Computed values

## alpha-quartz SiO2, As–H defect pair (As_Si–H_i)
PBE0 results
(2-/0) level relative to the valence band maximum: 7.37 eV

## Cu5V2O10 (P21/c), (10-2) surface, ending in Cu over O
r2SCAN meta-GGA results
shift of the outer Cu atoms toward the vacuum, relative to the slab midplane: -0.54 Å

## Mg3MoN4 (Pmn21), self-trapped electron
r2SCAN meta-GGA results
energy gain of the trapped state over the delocalized state: 0.30 eV
level position below the CBM: 0.90 eV
distortion energy E_dist: 0.60 eV
hopping barrier: 0.14 eV

## MgMo2O5 (Cmcm), (110) surface, ending in 2 O over O
r²SCAN+U results
unoccupied surface-state depth (E_c − E_ss): 0.27 eV
average surface stress (f_xx + f_yy)/2 (positive in tension): 0.9 N/m

## V2GaC (P63/mmc), dilute Si solute
r2SCAN meta-GGA results
remark: it replaces Ga
enthalpy of solution at saturation: 0.22 eV
volume change of the host lattice: -2.6 Å³ per solute atom

## alumotantite (TaAlO4), native Ta interstitial (Ta_i)
DD-RSH-CAM results
remark: further charges may be stable
(3+/5+) level relative to the valence band maximum: 4.47 eV
(3+/5+) level's depth below the conduction band minimum: 1.70 eV
(+/3+) level relative to the valence band maximum: 4.60 eV
(+/3+) level's depth below the conduction band minimum: 1.57 eV
(0/+) level relative to the valence band maximum: 4.74 eV
(0/+) level's depth below the conduction band minimum: 1.43 eV

## AlInO3(10-12) (P63/mmc), half a layer of O termination above AlO
r2SCAN meta-GGA results
energy of occupied surface states above the valence band maximum: 1.44 eV
unoccupied surface-state depth (E_c − E_ss): 0.20 eV
average surface stress (f_xx + f_yy)/2 (positive in tension): 1.0 N/m

## Sr2Hf3O8 (C2/m), O vacancy, site 4i at 0.4 0 0.54, in the growth that favours it most
r²SCAN with HSE06 band edges results
remark: further charges may be stable
midgap formation energy: -0.39 eV

## zinc-blende InP (F-43m), Se–H defect pair (Se_P–H_i)
HSE06 hybrid DFT results
(0/2+) level relative to the valence band maximum: 0.82 eV
(0/2+) level's depth below the conduction band minimum: 0.53 eV

## IrTiGe(100) (Pnma), Ti termination above Ir
r2SCAN meta-GGA results
γ_surf: 1.8 J/m^2

## Sr2CaTeO6 (P21/c)
r2SCAN meta-GGA results
E above hull: 0.0 meV atom⁻¹
cohesion energy: 5.12 eV per atom
density: 5.23 g/cm3
ΔE_f with SOC: -2.610 eV per atom

## CoBa2O4 (Pnma)
r²SCAN+U results
volume: 17 Å³ per atom
expt.: volume 16.52 Å³/atom (diffraction)

## PdLa2BaO5(100) (P4/mbm), La termination above 2 O
r2SCAN meta-GGA results
shift of the outer La atoms toward the vacuum, relative to the slab midplane: -0.40 Å

## zinc-blende GaP (F-43m), N on P's site next to a vacancy of P
r2SCAN meta-GGA results
remark: N_P–v_P can rearrange into a lower defect
metastable (2+/3+) level relative to the valence band maximum: -0.02 eV
metastable (+/2+) level relative to the valence band maximum: -0.16 eV
metastable (0/+) level relative to the valence band maximum: 0.86 eV
metastable (-/0) level relative to the valence band maximum: 0.79 eV
metastable (2-/-) level relative to the valence band maximum: 1.64 eV

## AlYTeO6 (P-31c), Al antisite on the Te site (AlTe), optimal growth conditions for forming the defect
r²SCAN with HSE06 band edges results
remark: further charges may be stable
midgap formation energy: 3.65 eV

## PdNbZr2(100) (P4/mmm), half a layer of Zr termination above NbPd
r2SCAN meta-GGA results
shift of the outer Zr atoms toward the vacuum, relative to the slab midplane: -0.23 Å

## AgYTe2(100) (P-421m), Te termination above YAg, from the bulk band edges
HSE06 hybrid DFT results
CBM depth below vacuum: 4.4 eV

## antimonselite (Sb2Se3), substitutional Er impurity at the Sb site (ErSb), 4c position, (x, y, z) = (0.03, 0.25, 0.24), growth chemical potentials minimizing the defect's E_form
r²SCAN+rVV10 with HSE06 band edges results
remark: The perfect crystal gains by a distortion that a defect or a carrier set off in another calculation, so it is probably unstable at 0 K, and these numbers are for the undistorted form
midgap formation energy: 1.06 eV

## RbTi2Br9 (P2/c), interstitial Br
r²SCAN+rVV10 with HSE06 band edges results
zero-phonon line energy E_ZPL for capture of a hole by the defect with charge -1: 2.00 eV
relaxation energy for hole capture in charge state -1: 0.65 eV
free-to-bound emission peak (radiative hole capture, initial q = -1): 1.35 eV
FWHM at 300 K of the luminescence from hole capture by a centre of charge -1: 0.44 eV

## Al2ZnGeN4(101) (I-42m), half a layer of Zn termination above N, from the bulk band edges
r2SCAN meta-GGA results
IP: 6.2 eV

## alpha′-InAg3(100), AgIn termination above 2 Ag and, on the other side, 2 Ag termination above AgIn
r2SCAN meta-GGA results
average surface energy of the two slab faces: 0.91 J/m^2
azimuthally averaged mean surface stress (tensile > 0): 0.8 N/m

## NpCs3O2Cl4(11-1) (C2/c), Cs2Cl termination above 2 Cl
r²SCAN+rVV10 results
shift of the outer Cs atoms toward the vacuum, relative to the slab midplane: -0.11 Å
shift of the outer Cl atoms toward the vacuum, relative to the slab midplane: -0.09 Å

## MnCd2Br6 (P-31m)
r²SCAN+U+rVV10 results
layer height h from lowest to highest nucleus: 3.11 Å
monolayer strain on release from the crystal: 0.0 %
bulk layer spacing d: 6.27 Å
shortest distance between atoms in adjacent layers: 3.87 Å

## Nb4NiS8(0001) (P63/mmc), Ni termination above 4 S and, on the other side, 4 S termination above 4 Nb
r2SCAN meta-GGA results
average surface energy of the two slab faces: 0.49 J/m^2
azimuthally averaged mean surface stress (tensile > 0): -0.2 N/m